[PET-MAD-S 1.6 (machine-learned potential)] trigonal Hf3ZrNb2N6 (hafnium zirconium niobium nitride) [P3m1, no. 156]: Voigt–Reuss–Hill shear modulus = 112.6 GPa, isotropic Young's modulus in the Voigt–Reuss–Hill (VRH) scheme = 289.4 GPa, elastic tensor component C11 = 364.7 GPa, elastic tensor component C12 = 133.7 GPa, elastic tensor component C13 = 174.3 GPa, elastic tensor component C33 = 327.0 GPa
[PBE] orthorhombic Ni2PbAs (nickel lead arsenide) [Pnma, no. 62]: magnetic moment = 0.00 μ_B/atom
[PBE] ReO3-type tungsten(VI) oxide, -4.5% strain applied along the [001] axis: strain-induced change in total energy = 63.02 meV/atom, uniaxial stress (+ tensile, − compressive) = -34.46 GPa
[LAK] trigonal GeHfO4 [P321, no. 150] (remark: doubtful): direction-averaged hole mass m_h (harmonic mean) = 3.395 mₑ
[PET-OMat-S+D3(BJ) (machine-learned potential)] rhombohedral Bi2Sb2S3Se3 [R3m, no. 160], under 3 GPa: cell volume per atom = 24.3 Å3/atom
[PBE+D3(BJ)] monoclinic Sb4Se3Te3 [Pm, no. 6], -3% strain applied along the [100] axis: cell volume per atom = 29.1 Å3/atom
[HSE06@PBE] orthorhombic MgZnO2 (magnesium zinc oxide) [Pmmn, no. 59]: calculated lowest direct band-gap energy E_dir = 3.790 eV [measured: MgZnO2 (alloy, P63mc): band gap = 4.5 eV (film)]
[r2SCAN] rock-salt titanium nitride [Fm-3m, no. 225]: elastic tensor component C44 = 180.9 GPa, Poisson's ratio (Voigt–Reuss–Hill average) = 0.223, polycrystalline longitudinal sound velocity = 10.31 km s⁻¹, isotropic aggregate V_S = 6.156 km s⁻¹, Debye temperature from elastic constants = 956.7 K [measured: C44 = 170 GPa (cubic), Poisson's ratio = 0.25, longitudinal speed of sound = 9.4 km/s (Brillouin scattering), transverse speed of sound = 5.72 km/s (Brillouin scattering), Debye temperature = 636 K (B1, calorimetric, computed per mole of metal atoms only, low-temperature specific heat)]
[PBE] Mg4Se3Te [P3m1]: effective mass of electrons = 0.19 mₑ
[MACE-MPA-0 (machine-learned potential)] tetragonal Ba2VNbO6 (barium vanadium niobium oxide) [P4/mmm, no. 123] (remark: without LO-TO splitting): top zone-centre optical mode = 609 cm^-1
[PBE] monoclinic AgP2 (silver diphosphide) [P21/c, no. 14], under +1.5% shear between [001] and [010]: mean nearest-neighbor separation = 2.311 Å, d_min(Ag–first shell) = 2.500 Å, maximum distance from Ag to its first-shell neighbors = 2.843 Å
[HSE06@PBE] trigonal GeSi3O8 [P3m1, no. 156]: calculated lowest direct band-gap energy E_dir = 6.710 eV
[r2SCAN] tetragonal BTO, -1% strain applied along the [100] axis: min. optical phonon freq. at Γ (imag. as negative) = -136.1 cm^-1
[PET-OMAD-S (machine-learned potential)] In3As2Sb [Cm], Cm order with 50% unlike pairs: Voigt–Reuss–Hill shear modulus = 22.70 GPa, isotropic Young's modulus in the Voigt–Reuss–Hill (VRH) scheme = 58.89 GPa, Poisson's ratio (Voigt–Reuss–Hill average) = 0.297, Vickers hardness (empirical model) = 3.427 GPa, polycrystalline longitudinal sound velocity = 3.738 km s⁻¹, isotropic aggregate V_S = 2.007 km s⁻¹
[MACE-MPA-0 (machine-learned potential)] Sr2TiSnO6 [P4mm], +2.25% biaxial strain in the (001) plane: cell volume per atom = 13.5 Å3/atom
[PBE] tetragonal BSb (boron antimonide) [I4/mmm, no. 139]: incompressibility = 105 GPa
[PBE] tetragonal intermetallic TiCo2Al [P4/mmm, no. 123]: D(E) averaged from about 0.2 eV below to about 0.2 eV above E_F = 0.536 states/eV per atom, average v_F = 2.961 10⁵ m/s, spin polarization near E_F = 42.03 %, largest atomic spin magnetic moment = 0.537 μB [measured: TiCo2Al (Fm-3m): ordered moment = 0.35 μB (for Co)]
[rSCAN] NbMoCN [C2], -3% biaxial strain in the (001) plane: D(E) averaged from about 0.2 eV below to about 0.2 eV above E_F = 0.152 states/eV per atom, strain-induced change in total energy = 46.31 meV/atom, average in-plane stress (σ_xx + σ_yy)/2 (tensile > 0) = -24.15 GPa
[PBEsol] hexagonal sodium bismuthide [P63/mmc, no. 194]: incompressibility = 18 GPa
[GW (G₀W₀@PBE)] trigonal YGaAl2N4 (yttrium gallium aluminum nitride) [P3m1, no. 156], -2% strain applied along the [0001] axis: calculated bandgap energy = 3.05 eV
[PBEsol] hexagonal BaTaTe3 (barium tantalum telluride) [P63/mmc, no. 194], under 3 GPa: cell volume per atom = 29.1 Å3/atom
[HSE06@PBE] tetragonal AlGaN2 (aluminum gallium nitride) [P4/mmm, no. 123]: calculated lowest direct band-gap energy E_dir = 3.447 eV
[AM05] rhombohedral PdCoOS [R3m, no. 160], [0001] axis strained by +2.4%, remaining dimensions unchanged: strain-induced change in total energy = 10.54 meV/atom, uniaxial stress (+ tensile, − compressive) = 10.63 GPa
[r²SCAN+D3(BJ)] trigonal Se (selenium) [P3121, no. 152], under +4.5% shear between [11-20] and [1-100]: calculated bandgap energy = 0.63 eV [measured: unstrained Se (hexagonal, P3121): band gap = 1.74 eV (300 K)]